First-principles data

When Pb2OF5 (C2/m) (on the lattice of Sn2OF5) is calculated with GGA-PBEsol, the conduction-band effective mass is 0.53 m_0. We ran SCAN on CsCl-type AgBr (Pm-3m) and found that its computed smallest valence-to-conduction band gap at the same k-point is 2.068 eV. When AgBr (phase not stated) is measured, the smallest direct gap is 4.44 eV (4.2 K, exciton peak plus binding energy, optical absorption). We ran GGA-PBEsol on Al4PAsSb2 (Cm) and found that its shortest As nearest-neighbour distance is 2.461 Å and its longest As–neighbour distance in the first coordination sphere is 2.545 Å. We ran LDA on Nb2MoReS8 (Pmm2) (uniaxial strain ∥ [100]: -0.8%) and found that its DOS within ~0.4 eV of EF is 0.248 states/eV per atom. We ran PBEsol+D3 on GeSi3C3Sn (P3m1) (+3% (0001) biaxial strain) and found that its computed energy band gap is 0.00 eV. When Cu2Ga2SSe3 (C2) is calculated with LDA (remark: doubtful: the gap is so narrow that the bands may be inverted), the conduction-band effective mass is 0.05 m_0. When GaInB2N4 (P2/m) is calculated with GGA-PBEsol, the lowest zone-center optical phonon frequency (negative if imaginary) is 113.2 1/cm, the orientationally averaged electronic relative permittivity εr,∞ is 5.438 and the static refractive index n(0) averaged over directions is 2.332. When ScAlO3 perovskite (uniaxial strain ∥ [001]: -1.5%) is calculated with GGA-PBEsol (remark: doubtful: the differences between the cells may be largely numerical noise or rounding), the hole effective mass mh* harmonically averaged over directions is 1.070 m_0. We ran HSE on half-Heusler TiPtGe and found that its computed energy band gap is 1.59 eV. When BaCdOSe (Cmcm) is calculated with PET-OMat-S (machine-learned potential), the bulk modulus is 45 GPa. When LiAsSe2 (R-3m) is calculated with HSE03, the computed energy band gap is 1.24 eV. In experiments on LiAsSe2 (Cc), the band gap is 1.06 eV (powder). We ran LDA on B2 CsBr and found that its atomic volume is 35.2 Å3/atom. We ran GGA-PBE on GeHf5N8 (I-4) (-2% (001) biaxial strain) (remark: doubtful) and found that its total energy per atom referenced to zero strain is 32.16 meV atom⁻¹. We ran WC on thortveitite-type Mg2As2O7 (uniaxial strain ∥ [100]: +2%) and found that its conduction-band effective mass is 0.39 m_0. When NbCrN2 (Pmm2) is calculated with GGA-PBEsol, the DOS within ~0.2 eV of EF is 0.453 states/eV per atom and the mean magnitude of the group velocity on the Fermi surface is 2.706 10⁵ m/s. When HfV2N3 (I4/mmm) is calculated with GGA-PBE, the DOS within ~0.2 eV of EF is 0.597 states/eV per atom. When KBa4Sb3O (I4/mcm) is calculated with r²SCAN, the computed energy band gap is 1.28 eV. We ran PET-MAD-S 1.6+D3(BJ) (machine-learned potential) on Ta3NbAs3P (C2) (+0.8% (001) biaxial strain) and found that its total energy per atom referenced to zero strain is 2.493 meV atom⁻¹ and its mean in-plane normal stress in the tension-positive convention is 2.972 GPa. We ran GGA-PBE on schiavinatoite (BNbO4) (+3% shear, axes [110] and [001]) and found that its average nearest-neighbor distance is 1.573 Å, its shortest B nearest-neighbour distance is 1.471 Å and its longest B–neighbour distance in the first coordination sphere is 1.485 Å. We ran PBE0@PBE on CsSrCl3 (Cm) (uniaxial strain ∥ [100]: +1.5%) and found that its computed energy band gap is 7.18 eV. When hexagonal WC (P-6m2) is calculated with GGA-PBEsol, the atomic volume is 10.3 Å3/atom. Experimentally, it has a volume of 10.38 Å³/atom (300 K, diffraction). When YW6P4Cl4 (P-1) (uniaxial strain ∥ [010]: -2.4%) is calculated with GGA-PBE, the DOS within ~0.4 eV of EF is 0.260 states/eV per atom, the total energy per atom referenced to zero strain is 5.237 meV atom⁻¹ and the uniaxial tensile stress (negative in compression) is -3.723 GPa. We ran PET-OMat-S (machine-learned potential) on MnFe3 (R-3m) and found that its lowest zone-center optical phonon frequency (negative if imaginary) is 152.6 1/cm. When Al5BN6 (P3m1) is calculated with LDA (remark: doubtful: it includes the strain energy of another functional's geometry), the E_f is -1.58 eV per atom.